First-principles data

| Compound | Space group | Case | Functional | Remark | Result | measured |
|---|---|---|---|---|---|---|
| Co2SbAsO2 | P21 | - | PBEsol+U | - | hole mass (harmonic mean over directions) 0.796 m_e | - |
| Sc2ZrN3 | P-3m1 | - | r2SCAN meta-GGA | - | volume 12 Å³ per atom | - |
| Ag2Al2La | I4/mmm | external pressure of 3 GPa | HSEsol | - | density of states within about 0.2 eV of the Fermi level 0.438 states/eV per atom | - |
| Al3AsInN3 | R3m | +1.5% (0001) biaxial strain, out-of-plane dimension fixed | DFT-LDA | - | density of states within about 0.2 eV of the Fermi level 0.147 states/eV per atom; energy relative to the unstrained cell 4.789 meV/atom; mean in-plane stress, positive in tension 3.581 GPa | - |
| ferroelectric LiNbO3 | R3c | +2.4% shear strain between [0001] and [1-100] | PBEsol+DMFT | - | computed band gap 4.8 eV | unstrained LiNbO3 (R3c): optical gap 3.8 eV (single crystal, onset of fundamental absorption, approximate) |
| ordered Ga0.5Al0.5N | R-3m | uniaxial strain ε = +2.25% along [0001] | r2SCAN meta-GGA | - | energy relative to the unstrained cell 8.269 meV/atom; uniaxial stress, positive in tension 13.62 GPa | - |
| Au2CdSn | Pm | - | HSE06 hybrid DFT | doubtful: it includes the strain energy of another functional's geometry | energy of formation -0.1 eV per atom | - |
| chalcopyrite MgN2Si | - | - | HSE06 hybrid DFT | - | computed smallest direct gap 4.980 eV | MgN2Si (Pna21): smallest direct gap 6.35 eV (film, optical transmittance) |
| K2NaNbSe4 | I-42m | - | DFT-LDA | - | mean electron mass 0.73 electron masses | - |
| SnCd3Te4 | I-42m | - | r2SCAN meta-GGA | - | volume 38 Å³ per atom | - |
| eta-AuSn4 | Ccce | uniaxial strain ε = -0.8% along [100] | DFT (PBEsol) | - | density of states within about 0.2 eV of the Fermi level 0.435 states/eV per atom; energy relative to the unstrained cell 0.284 meV/atom; uniaxial stress, positive in tension -0.496 GPa | - |
| CdPb2S3 | Immm | - | DFT (PBEsol) | - | volume 24 Å³ per atom | - |